Q: What does rVV10 give for rhombohedral zinc monosulfide in R3̄m?
A: The average volume per atom is 20.8 A^3/atom.
Experiment gives ZnS (P63mc) a volume of 19.81 Å³/atom (diffraction).

Q: What does PBE0 give for orthorhombic Ga₅Sb₃Se₃ in Pmm2?
A: The average volume per atom is 28.2 A^3/atom.

Q: What does PBEsol give for trigonal InAl₃Sb₄ in P3m1 (+1% (112̄0) biaxial strain)?
A: The average volume per atom is 30.8 A^3/atom.

Q: What does vdW-DF-cx give for V4W in R-3m?
A: The average volume per atom is 13.7 A^3/atom.

Q: What does PBEsol give for tetragonal BiSeO in I4/mmm (+1% uniaxial deformation along [001])?
A: The average volume per atom is 20.4 A^3/atom.

Q: What does HISS give for orthorhombic Ag₂HgGeS₂Te₂ in Fmm2?
A: The average volume per atom is 27.5 A^3/atom.

Task: estimate the r2SCAN result for monoclinic Sr₂SnPbO₆ in Cm.
Answer: average volume per atom 15.7 A^3/atom

Q: What does PBEsol give for MoAs2 in C2/m (+1.6% biaxial strain in the (001) plane)?
A: The average volume per atom is 16.9 A^3/atom.
Experimentally, unstrained MoAs2 (C2) has a volume of 16.77 Å³/atom (diffraction).

Q: What does LDA give for hexagonal TiAuZn₄ in P6/mmm?
A: The average volume per atom is 14.2 A^3/atom.

Task: estimate the r2SCAN result for MgCdZnTe3 in R3m.
Answer: average volume per atom 32.5 A^3/atom

Q: What does TM give for L12 titanium trialuminide?
A: The average volume per atom is 15.3 A^3/atom.

Q: What does PET-OMat-S (machine-learned potential) give for tetragonal PtNiCu₂ in P4/mmm?
A: The average volume per atom is 12.6 A^3/atom.